Computed values

Al3 As2 Sb1 (Imm2), (010)-oriented surface, film thickness 12.4 Å by GGA-PBEsol => surface energy 0.80 J/m²
Ga2PAs (P3m1), (11-20) surface, 3.9 Å film by GGA-PBEsol => ionization energy 5.66 eV
Bi1 Sb1 Te3 (P2/m) by PBE+D3 (remark: doubtful: it includes the strain energy of another functional's geometry) => formation energy -0.18 eV per atom
ordered WS1.5Se0.5 (P-3m1), arsenic-for-selenium substitution, 1 out of 6 by LDA => calculated widest gap near the Fermi level 0.602 eV, calculated gap between filled and empty levels 0.000 eV
ordered In0.5Al0.5As0.5Sb0.5 (R3m), (11-20)-oriented surface, film thickness 8.7 Å by PW91 (remark: doubtful: it includes the strain energy of another functional's geometry) => surface energy 0.38 J/m²
C1 Hf3 N5 Zr3 (P2/m), neutral zirconium monovacancy (next to 6 N), 24-atom simulation cell, with respect to the elemental phases by GGA-PBE (remark: doubtful: it includes the strain energy of another functional's geometry) => formation energy 2.50 eV
ordered Mg2Sn0.5Si0.5O4 (F-43m) by rigid-ion Morse (force field) => volume 10.8 Å³ per atom
cuprite red copper oxide, (111)-oriented surface, film thickness 4.9 Å by HSEsol => ionization energy 6.15 eV; vs experiment: ionisation energy = 5.78 eV ((111) face, 90 K, 6 eV laser photoemission)
Rb2SnI6 (rubidium hexaiodostannate(IV)) (Fm-3m) by MACE-MPA-0 (machine-learned potential) => formation energy -1.04 eV per atom
ordered Hg0.5Zn0.5Se (P63mc) by PBE+D4 (remark: doubtful: it includes the strain energy of another functional's geometry) => formation energy -0.38 eV per atom
titanium cobalt silicide TiCoSi (Pnma), (100)-oriented surface, film thickness 12.2 Å by GGA-PBEsol (remark: doubtful: it includes the strain energy of another functional's geometry) => surface energy 2.90 J/m²
normal spinel magnesium indate by r²SCAN => hole mass (harmonic mean over directions) 1.427 m_e, shear modulus (Hill average) 65.06 GPa, Young's modulus (Hill average) 170.2 GPa, elastic constant C11 213.7 GPa, elastic constant C12 114.8 GPa, elastic constant C44 78.15 GPa
Ge6 Sb1 Si11 W9 (Cm) by rev-vdW-DF2 => density of states within about 0.4 eV of the Fermi level 0.218 states/eV per atom
CoNi2Al2 (Imm2) by SevenNet-0 (machine-learned potential) (remark: doubtful: it relaxed to a cell whose proportions differ from the given one's by over 8%) => lowest optical phonon at the zone centre (negative if imaginary) 135.5 cm⁻¹
B20 MnSi (P213), (001) surface, 6.7 Å film by WC => density of states within about 0.2 eV of the Fermi level 0.578 states/eV per atom, spin polarisation near the Fermi level -37.26 %, largest spin moment on one atom 2.930 μB
H1 I1 Li2 O1 (Pnma), (001)-oriented surface, film thickness 13.2 Å by r²SCAN (remark: doubtful: it includes the strain energy of another functional's geometry) => surface energy 0.23 J/m²